Computed values

| Crystal | Space group | Method | Volume per atom [Å³/atom] | measured |
|---|---|---|---|---|
| tetragonal ScAlAs2S8 | P-4 | HSE06 | 26.3 | - |
| orthorhombic Mg2CuNiGe2 | Ibam | r2SCAN | 16.0 | - |
| monoclinic ordered Al0.375In0.625P | C2/m | PET-OMat-S (machine-learned potential) | 20.0 | - |
| triclinic ordered In0.25Ga0.75SeTe | P1 | r2SCAN | 29.0 | - |
| tetragonal Cs2RuO2Cl4 | I4/mmm | r2SCAN+rVV10 | 27.5 | - |
| orthorhombic TiNb2Ru6Al3 | Immm | r2SCAN | 14.3 | - |
| trigonal MgCd2Se3 | P3m1 | PBEsol | 27.5 | - |
| tetragonal VNi5P | P4/mmm | MACE-MPA-0 (machine-learned potential) | 11.6 | - |
| orthorhombic RhPt5 | Cmmm | r2SCAN+SOC | 15.0 | - |
| Ni3PdGe4 | Cc | MACE-MPA-0 (machine-learned potential) | 14.5 | - |
| MgY3Pd2CuAl2 | Amm2 | PET-MAD-S 1.6 (machine-learned potential) | 20.4 | - |
| tetragonal La2AuGe | P4/mmm | r2SCAN | 26.7 | - |
| HfTi5In6 | Immm | PBEsol | 18.8 | - |
| tetragonal potassium metatantalate | P4mm | LDA | 12.3 | KTaO3 (Pm-3m): volume 12.69 Å³/atom (298 K, diffraction) |
| tetragonal Sc2MoMn | P4mm | r2SCAN | 18.0 | - |
| tetragonal V3W3N4 | P4mm | PBEsol | 10.2 | - |